With r2SCAN meta-GGA, we obtain for Lu4CuIn3 (P4/mmm) (+0.8% biaxial strain in the (001) plane) a calculated band gap E$_{g}$ of 0.00 eV.

With r2SCAN meta-GGA, we obtain for ordered Ga$_{0.6}$Al$_{0.4}$P$_{0.8}$Sb$_{0.2}$ (R3m, no. 160) ((11-20) plane strained biaxially by -0.75%) a calculated band gap E$_{g}$ of 0.22 eV.

Calculations on C$_{10}$H$_{6}$Tl$_{2}$F$_{4}$N$_{4}$ (C2/m, no. 12) with r2SCAN+D3(BJ) (remark: doubtful) yield a directional harmonic mean hole mass ⟨1/m$_{h}$*⟩⁻¹ of 2.454 m_e.

With r2SCAN+D3(BJ), we obtain for C12H16CdN2S8 (C2/m) (-0.8% biaxial strain in the (010) plane) (remark: doubtful) a directional harmonic mean hole mass ⟨1/m$_{h}$*⟩⁻¹ of 2.944 m_e.

Calculations on Lu$_{2}$GeO$_{2}$ (I4/mmm, no. 139) with r2SCAN meta-GGA yield a DOS within ~0.2 eV of E$_{F}$ of 0.327 states/eV per atom.

When Xe (fcc, Fm-3m) at ambient pressure is measured, the band gap is 9.3 eV. With HSE06+D3, we obtain for Xe (Im-3m) (at 4 GPa) a calculated minimum direct energy gap of 7.665 eV and an enthalpy difference with respect to fcc of 18.81 meV/atom.

With GW (G0W0@r2SCAN), we obtain for ordered AuAl$_{0.5}$Ga$_{0.5}$S$_{0.5}$Se$_{1.5}$ (P1, no. 1) a calculated band gap E$_{g}$ of 2.31 eV.

Experiment gives Sn2SBr2 (hexagonal) a density of 4.88 g/cm³. Calculations on Sn$_{2}$SBr$_{2}$ (R-3m, no. 166) with r2SCAN+rVV10 yield a density of 4.806 g/cm^3, an average nearest-neighbour interatomic distance of 2.947 Å, a lattice constant a of 4.186 Å, a unit cell dimension c of 29.32 Å and an avg. NN distance at the Sn site (6 neighbors) of 2.952 Å.

With HISS, we obtain for Rb2Si3Te5 (C2/m) a calculated band gap E$_{g}$ of 0.36 eV.

With HSE06 hybrid DFT, we obtain for Zr$_{2}$IrCo (R-3m, no. 166) (shear strain of +2.25% between the [110] and [001] directions) a calculated band gap E$_{g}$ of 0.00 eV.

With AM05, we obtain for Nb$_{2}$V$_{2}$Pt (Pm, no. 6) (ordered Pm structure with 55% unlike-atom pairs) a DOS within ~0.4 eV of E$_{F}$ of 1.162 states/eV per atom.

Calculations on FeRh$_{2}$In (Pm-3m, no. 221) with PBEsol+DMFT yield a largest long-lived d-shell local moment in the paramagnetic state of 3.012 Bohr magnetons and a largest instantaneous d-electron local moment of 3.148 Bohr magnetons.

With r2SCAN meta-GGA, we obtain for PbGeSeO6 (P312) (-1.5% uniaxial strain along [0001]) an average volume per atom of 12.7 Å^3/atom.

Calculations on Ba$_{2}$ZnSeO$_{6}$ (Fm-3m, no. 225) (+1.2% [001] uniaxial strain) with BEEF-vdW yield a ΔE vs. the undeformed cell of 0.171 meV/atom and a uniaxial stress σ (positive in tension) of 0.482 GPa.

Calculations on Li$_{6}$PSe$_{5}$Cl (F-43m, no. 216) with mTASK (remark: doubtful) yield a directional harmonic mean hole mass ⟨1/m$_{h}$*⟩⁻¹ of 3.866 m_e.

With EAM (force field), we obtain for Fe$_{2}$Co$_{3}$Pt$_{4}$ (C2/m, no. 12) (remark: without LO-TO splitting) a highest Γ-point phonon frequency of 247 cm-1.

Calculations on SrLaAg$_{2}$Si$_{2}$ (Pmma, no. 51) with SevenNet-l3i5 (machine-learned potential) (remark: doubtful: it relaxed to a cell whose proportions differ from the given one's by over 8%) yield an average volume per atom of 24.3 Å^3/atom.

With r2SCAN+rVV10, we obtain for Ba$_{6}$CaAu (I4/mmm, no. 139) an average volume per atom of 50.1 Å^3/atom.

Experiment gives TaS2 (Fmm2) a volume of 35.06 Å³/atom (diffraction). Calculations on TaS2 (Pa-3) with DFT-LDA yield an average volume per atom of 17.7 Å^3/atom.

With DFT (PBEsol), we obtain for Ti$_{2}$FeCo$_{2}$ (Immm, no. 71) (+1% [001] uniaxial strain) a DOS within ~0.2 eV of E$_{F}$ of 1.253 states/eV per atom, a DOS spin polarization near E$_{F}$ of -17.11 %, a largest atomic spin magnetic moment of 1.509 Bohr magnetons, a ΔE vs. the undeformed cell of 0.552 meV/atom and a uniaxial stress σ (positive in tension) of 1.383 GPa.

Experimentally, SrFeO3 (Pm-3m) has a saturation moment per atom of 0.7 μB (in a saturating field, 4 K, pulsed-field magnetization along [111]). Calculations on cubic SrFeO$_{3}$ with BEEF-vdW yield a net spin moment of 0.70 μB/atom.

With DFT (PBEsol), we obtain for CrPt$_{2}$In (P4/mmm, no. 123) a v$_{t}$ (polycrystal) of 2.308 km s⁻¹ and a Debye characteristic temperature from elastic data of 306.1 K.

Calculations on SrNiCuSi (R3m, no. 160) with SevenNet-l3i5 (machine-learned potential) yield a lowest optical phonon frequency at Γ (imaginary shown as negative) of 78.17 cm-1.

With r2SCAN-L, we obtain for MgMnRh$_{2}$ (Fm-3m, no. 225) (remark: not the ground state) an average volume per atom of 14.4 Å^3/atom.

With r2SCAN meta-GGA, we obtain for Cu$_{2}$ZnGeTe$_{3}$Se (P1, no. 1) (ordered P1 structure with 42% unlike-atom pairs) a total energy with respect to the Cm configuration with 50% unlike-atom pairs of 2.347 meV/atom.

Calculations on Pd5Ni7 (Cmmm) with HSE06 hybrid DFT (remark: doubtful: the cell isn't fully relaxed) yield a DOS within ~0.4 eV of E$_{F}$ of 0.331 states/eV per atom, a DOS spin polarization near E$_{F}$ of -23.73 % and a largest atomic spin magnetic moment of 1.352 Bohr magnetons.

Calculations on ZrCd$_{2}$Sb (I-4m2, no. 119) with MS-PBEl yield a DOS within ~0.2 eV of E$_{F}$ of 0.477 states/eV per atom and a ⟨v$_{F}$⟩ of 4.583 10⁵ m/s.

Calculations on Y2ScInN4 (C2/m) with PET-OMat-S+D3(BJ) (machine-learned potential) yield a lowest optical phonon frequency at Γ (imaginary shown as negative) of 113.4 cm-1.

With HSE06 hybrid DFT, we obtain for Ti (Pm-3n, no. 223) a net spin moment of 1.02 μB/atom.

With PET-OMAD-S (machine-learned potential), we obtain for TiSn$_{3}$S$_{6}$Se$_{2}$ (R-3m, no. 166) a ΔH$_{f}$ of -0.60 eV per atom.

With DFT (PBEsol), we obtain for Hf$_{4}$CN$_{3}$ (C2/c, no. 15) a ΔH$_{f}$ of -1.78 eV per atom.

Calculations on ScAg$_{2}$SbS$_{4}$ (P2/m, no. 10) with r2SCAN meta-GGA yield a ΔH$_{f}$ of -0.80 eV per atom.